DFT results

ordered Ga$_{0.75}$Al$_{0.25}$Sb (P3m1); DFT (LDA); volume: 27.8 Å³/atom
Zr2TiNbC2Si2 (Pmm2); MACE-MPA-0 (machine-learned potential); volume: 15.2 Å³/atom
InSbTe$_{3}$ (Immm), at p = 6 GPa; DFT-PBE; volume: 28.7 Å³/atom
MnTaO$_{2}$Se$_{2}$ (Cmmm); DFT-PBEsol; volume: 16.2 Å³/atom
P3Se2S (P-3m1); DFT-PBEsol; volume: 17.4 Å³/atom
NiPdMn2Co4O8 (C2/m); MACE-MPA-0 (machine-learned potential); volume: 10.9 Å³/atom
TiMg (P4/mmm); EAM (force field); volume: 19.6 Å³/atom
coesite (silicon(IV) oxide); BKS (force field); volume: 11.6 Å³/atom; vs measured: volume = 11.38 Å³/atom (diffraction)